1T-SnS2, under uniaxial strain of +2.4% in the [11-20] direction; rev-vdW-DF2; volume 23.2 Å³ per atom
rhombohedral MgCdO2 [R-3m, No. 166]; DFT (PBEsol); volume 11.2 Å³ per atom
rhombohedral RbYS2 [R3m, No. 160]; DFT (PBEsol); volume 26.5 Å³ per atom [observed: RbYS2 (R-3m): volume 26.95 Å³/atom (302 K, diffraction)]
Mg6Se2TeS3 [P1]; GAM; volume 26.2 Å³ per atom
face-centered cubic Zn; r2SCAN meta-GGA; volume 14.3 Å³ per atom [observed: Zn (P63/mmc): volume 15.21 Å³/atom (diffraction)]
LaAuGa6 [P4/mmm], at 10 GPa; r2SCAN+SOC; volume 17.9 Å³ per atom
monoclinic MgAg2GeSSe3 [Cm, No. 8]; HSE06 hybrid DFT; volume 25.2 Å³ per atom
PtAg8 [I4/mmm]; EAM (force field); volume 16.6 Å³ per atom
trigonal ScInAl2O6 [P-3m1, No. 164]; r2SCAN meta-GGA; volume 10.6 Å³ per atom
orthorhombic SnSi9 [Imm2, No. 44]; r2SCAN meta-GGA; volume 21.4 Å³ per atom
rhombohedral COS [R3m, No. 160], at p = 4.5 GPa; r2SCAN+D3(BJ); volume 15.9 Å³ per atom
tetragonal Sc8In [I4/mmm, No. 139]; MACE-MPA-0 (machine-learned potential); volume 24.1 Å³ per atom
hexagonal SrAuSn [P63/mmc, No. 194]; DFT-LDA (remark: doubtful: it relaxed to a cell whose proportions differ from the given one's by over 8%); volume 25.4 Å³ per atom [observed: SrAuSn (Pnma): volume 25.91 Å³/atom (diffraction)]
rhombohedral Al4PSb3 [R3m, No. 160]; DFT (PBEsol); volume 26.8 Å³ per atom
Sc2Ni4BCSi2 [Amm2]; DFT (PBEsol); volume 11.4 Å³ per atom
tetragonal TaNbRu4Ni2 [I4/mmm, No. 139]; optB86b-vdW; volume 13.8 Å³ per atom